{"compound": "chalcopyrite silver gallium selenide", "space_group": "I4̄2d", "system": "(1 1 0) face, 8.6 Å film", "method": "GGA-PBE", "surface energy σ [J m-2]": 0.3}
{"compound": "h-magnesium oxide", "space_group": "P6₃/mmc", "system": "(101̄0) face, 12.1 Å film", "method": "HSE06@PBE", "calculated direct gap E_g,dir [eV]": 4.663, "lab value": "bulk MgO (rocksalt, Fm-3m): band gap = 7.77 eV (300 K)"}
{"compound": "SnSSe", "space_group": "P3m1", "method": "r2SCAN+rVV10", "calculated direct gap E_g,dir [eV]": 1.172}
{"compound": "4H-gallium selenide", "system": "sheet, 3 layers", "method": "LDA", "conduction band minimum below the vacuum level [eV]": 4.5, "lab value": "GaSe (phase not stated): electron affinity = 3.35 eV"}
{"compound": "NiTi martensite", "system": "under -1.5% of biaxial strain in the (010) plane", "method": "r²SCAN", "density of states within about 0.4 eV of the Fermi energy [states/eV per atom]": 0.764}
{"compound": "Au3Cu", "space_group": "P4/mmm", "system": "(110) surface, 4.1 Å film", "method": "EAM (force field)", "surface energy σ [J m-2]": 1.5}
{"compound": "rutile MoO2", "space_group": "P42/mnm", "system": "(100) surface, 11.7 Å film", "method": "GGA-PBE", "E_vac − E_F [eV]": 4.7, "lab value": "MoO2 (P21/c): work function = 5.9 eV (photoemission spectroscopy)"}
{"compound": "TaNbAsP", "space_group": "Imm2", "system": "(010) surface, 3.4 Å film", "method": "GGA-PBE", "average nearest-neighbour interatomic distance [Å]": 2.458, "geometric slab thickness excluding atomic radii [Å]": 4.782, "min. internuclear distance [Å]": 2.417}
{"compound": "Ag (silver)", "space_group": "R3̄m", "system": "(0001) face, 7.0 Å film", "method": "GGA-PBEsol", "E_vac − E_F [eV]": 4.7, "lab value": "Ag (phase not stated): work function = 4.64 eV (one particular crystal face)"}
{"compound": "BiSb", "space_group": "P21/m", "system": "(010) surface, 11.2 Å film", "method": "rVV10", "remark": "doubtful: it includes the strain energy of another functional's geometry", "surface energy σ [J m-2]": 0.6}
{"compound": "ScB₂ (scandium diboride)", "space_group": "Cmmm", "method": "GGA-PBEsol", "volume per atom [Å3/atom]": 10, "lab value": "ScB2 (P6/mmm): volume = 10.08 Å³/atom (diffraction)"}
{"compound": "Cs2Pb2Cl3I2Br", "space_group": "Pmmm", "method": "LDA", "remark": "doubtful: the cell and its end members may not have kept one structure", "ΔE_mix vs. Pmmm Cs₂Pb₂Cl₃Br₃ and Pmmm Cs₂Pb₂Cl₃I₃ [meV atom⁻¹]": 5.750}
{"compound": "CuPt-ordered InGaAs2", "space_group": "R3m", "system": "neutral In vacancy, 28-atom cell", "method": "WC", "remark": "doubtful: the moment doesn't fit the electron count, so bands are partly filled on this k-mesh", "calculated highest occupied to lowest unoccupied eigenvalue gap [eV]": 0.000}
{"compound": "Mo₂SSe₃", "space_group": "C2/m", "system": "sheet, 2 layers", "method": "r2SCAN+rVV10", "conduction band minimum below the vacuum level [eV]": 4.0}
{"compound": "BaSrF₂Cl₂", "space_group": "Imma", "system": "(1 1 0) face, 4.3 Å film", "method": "GGA-PBE", "conduction band minimum below the vacuum level [eV]": 2.0}
{"compound": "InAl₂P₂As", "space_group": "P3m1", "method": "r²SCAN", "reciprocal of the direction-averaged inverse hole effective mass [m_0]": 0.286}
{"compound": "2H-aluminum phosphide", "system": "(101̄0) face, 6.7 Å film", "method": "r²SCAN", "ionisation energy [eV]": 6.0}
{"compound": "VMoNi4", "space_group": "C2/m", "system": "(110) surface, 9.8 Å film", "method": "GGA-PBE", "average nearest-neighbour interatomic distance [Å]": 2.461, "geometric slab thickness excluding atomic radii [Å]": 8.728, "min. internuclear distance [Å]": 2.393}
{"compound": "NbIrSi", "space_group": "Pnma", "system": "(100) surface, 6.4 Å film", "method": "PW91", "E_vac − E_F [eV]": 4.6}
{"compound": "TiPtSi", "space_group": "Pnma", "system": "(0 1 0) face, 5.7 Å film", "method": "r²SCAN", "surface energy σ [J m-2]": 2.4}
{"compound": "HgSiCSe", "space_group": "R3m", "system": "sheet, 3 layers", "method": "PBE+D3(BJ)", "energy of cleavage [J m-2]": 0.4}
{"compound": "TaCo₂Cu", "space_group": "P3m1", "system": "(112̄0) face, 4.0 Å film", "method": "GGA-PBE", "total magnetic moment per atom [μ_B/atom]": 0.8}
{"compound": "RuPt₄", "system": "(001) film, about 14 Å thick ({110} on the underlying cubic axes)", "method": "PBEsol+SOC", "density of states within about 0.2 eV of the Fermi energy [states/eV per atom]": 1.250}
{"compound": "Si₂CGe", "space_group": "R3m", "system": "neutral Ge vacancy (V_Ge), 28-atom cell, from the pure elements", "method": "r²SCAN", "remark": "doubtful: it includes the strain energy of another functional's geometry", "E_form [eV]": -2.9}